Calculated properties

- Ca3Fe2Si3O12 in Ia-3d: rev-vdW-DF2 G (polycrystalline average) 79.5 GPa, aggregate Young's modulus 201 GPa, isotropic Poisson's ratio 0.267, C11 260 GPa, C12 86.2 GPa, C13 86.2 GPa [experiment: shear modulus 90 GPa (andradite, garnet, single crystal, 298 K, 96 mol% andradite), C11 289 GPa (andradite, garnet, single crystal, 298 K, 96 mol% andradite), C12 92 GPa (andradite, garnet, single crystal, 298 K, 96 mol% andradite)]
- Ruddlesden–Popper Sr$_3$Ti$_2$O$_7$: HSEsol volume per atom 12.5 A^3/atom [experiment: volume 12.92 Å³/atom (diffraction)]